First-principles data

Compound & Space group & System & Theory & Mean atomic volume [Å3/atom] & measured \\
\hline
trigonal CMo$_2$ & P-3m1 & under biaxial strain of -0.75% in the (10-10) plane & PBEsol & 12 & - \\
Mg3ZnO4 & R-3m & -1% uniaxial strain along [0001] & PET-OMat-S (machine-learned potential) & 10 & - \\
Cs₂Nb₂TeSSe₄ & P1, no. 1 & - & PBEsol & 33 & - \\
tetragonal Pd$_3$Au & I4/mmm & - & r2SCAN & 16 & - \\
rhombohedral ScFClI & R3m & - & rVV10 & 22 & - \\
rhombohedral silver aluminum sulfide (AgAlS$_2$) & R-3m & -2.4% [1-100] uniaxial strain & PBEsol & 19 & unstrained AgAlS2 (P3m1): volume 18.14 Å³/atom (diffraction) \\
PdPtNi2GeSi & P4mm & - & MACE-MPA-0 (machine-learned potential) & 13 & - \\
rhombohedral BaAs$_2$B$_2$O$_7$ & R32 & - & MACE-MPA-0+D3(BJ) (machine-learned potential) & 13 & - \\
cubic TiNiPtAl & F-43m & under an applied pressure of 8 GPa & optB88-vdW & 14 & - \\
orthorhombic ScSn$_2$ & Cmcm & - & HSEsol & 23 & - \\
ScInW2N6 & Pm & - & HSEsol & 14 & - \\
tetragonal CdInGaSnAs$_4$ & I-4 & - & HISS & 26 & - \\
rhombohedral SnZrCl$_6$ & R-3 & +0.8% [0001] uniaxial strain & PET-MAD-S 1.6 (machine-learned potential) & 28 & - \\
triclinic LiCuGa$_2$SeS$_3$ & P1 & - & r2SCAN+rVV10 & 20 & - \\
orthorhombic Pb$_4$SnS$_3$Se$_2$ & Imm2 & under biaxial strain of -3% in the (100) plane & r2SCAN+SOC & 26 & - \\
Co4Al3Ge & P4/mmm & - & r2SCAN & 11 & - \\
tetragonal Ti$_2$TaNbGe$_2$ & P-4m2 & - & revTPSS & 17 & - \\
monoclinic RuPt$_5$Al$_6$ & C2/m & - & MACE-MPA-0 (machine-learned potential) & 14 & - \\
monoclinic Ca$_4$H$_6$BrCl & C2/m & under biaxial strain of +0.75% in the (010) plane & PBEsol & 14 & - \\
Nb6MoW3 & Amm2 & - & r2SCAN & 17 & - \\
Sc2Te3 & C2/c & - & r2SCAN & 30 & Sc2Te3 (Fddd): volume 29.41 Å³/atom (298 K, diffraction) \\
ScAl4N5 & I-4m2 & -0.75% uniaxial strain along [100] & r2SCAN & 11 & - \\
tetragonal Ni$_4$Zn$_3$Al & I4/mmm & under an applied pressure of 5 GPa & r2SCAN & 11 & - \\
tetragonal CaMg$_2$Au$_3$ & P4/mmm & - & HSE12 & 20 & - \\